First-principles data

We ran DFT (PBEsol) on a neutral vacancy on the Pd sublattice (V_Pd) in PdK2C2 [No. 164] (30-site supercell, all Δμ = 0 relative to the elemental phases) and found that its defect formation enthalpy ΔHf is 1.62 eV.

When a zinc-blende AlAs(110) slab (slab thickness = 18.2 Å) is calculated with HSE06@PBE, the E_vac − E_VBM is 5.73 eV. When AlAs (F-43m) is measured, the ionisation energy is 6 eV.

When HfGeO4 [No. 7] is calculated with DFT (PBE), the E_f is -2.56 eV per atom.

When an AlGa4P4As(100) slab [No. 44] (slab thickness = 5.8 Å) is calculated with MS2, the EA is 5.04 eV.

We ran PET-OMat-S+D3(BJ) (machine-learned potential) on a neutral W-on-Mo antisite (site 2 of 3) in WMo3S6Se2 [P3m1] (36-atom cell, from the pure elements) and found that its defect formation enthalpy ΔHf is 0.29 eV.

When Pb5S4Se [No. 166] is calculated with DFT (PBE) (remark: doubtful), the directionally averaged hole effective mass (harmonic mean) is 0.143 mₑ.

When AlCdTi4C2 [No. 187] is calculated with DFT (PBEsol) (remark: without LO-TO splitting), the highest optical phonon frequency at Γ is 662 cm-1.

We ran DFT-LDA on the (001) surface of YNbO4 [P2/c] (7.9 Å film) (remark: doubtful: it includes the strain energy of another functional's geometry) and found that its surface energy is 1.34 J m-2.

We ran DFT (PBEsol) on a Sr2Cs5Sb3(100) slab [No. 139] (slab thickness = 8.8 Å) and found that its avg. NN distance rNN is 3.575 Å, its distance between the top and bottom atomic planes of the slab is 7.474 Å and its minimum nearest-neighbour distance is 3.213 Å.

We ran MACE-MPA-0 (machine-learned potential) on a Cl atom occupying a Te lattice site (Cl_Te) in Mn3Se2Te [No. 164] (1-in-6 replacement) and found that its ΔE_sub is -0.63 eV.

When the (110) facet of orthorhombic tridymite (SiO2) [No. 20] (slab thickness = 13.1 Å) is calculated with HSE06@PBE, the calculated direct band gap is 3.947 eV. Experiment gives bulk SiO2 (P42/mnm) an optical gap of 8.75 eV (single crystal, 290 K, optical absorption threshold).

We ran RPBE on a nanosheet of 1T-CrTe2 (4-layer-thick film) and found that its calculated E_gap is 0.00 eV.